LiSClO3 (P1); r2SCAN meta-GGA; bulk modulus B_0 5 GPa
NaBeN (P63/mmc); HSE06 hybrid DFT; computed energy band gap 2.34 eV
CsBrO4 (I41/amd), compare: mixture; DFT (PBEsol); volume V from the PBE functional revised for solids (PBEsol) 20.13 Å^3/atom; PBEsol formation energy -0.466 eV per atom [observed: volume = 20.42 Å³/atom (diffraction)]
HgGa2S4 (I-4); HSEsol; cell volume per atom 22.1 Å^3/atom [observed: volume = 22.21 Å³/atom (diffraction)]
BaAgAs (P-6m2); r2SCAN meta-GGA; cell volume per atom 28.0 Å^3/atom [observed: BaAgAs (P63/mmc): volume = 27.32 Å³/atom (diffraction)]
CsPH2 (P21/m), gap: G0W0, wavelength: 589, thickness: 500; an independent-particle absorption spectrum (r2SCAN, shifted to G0W0's gap); Abbe number 26.2
Li5Fe3Si2O10 (P1); r2SCAN+U; computed energy band gap 1.14 eV
Lu3InC (Pm-3m); r2SCAN meta-GGA; bulk modulus B_0 94 GPa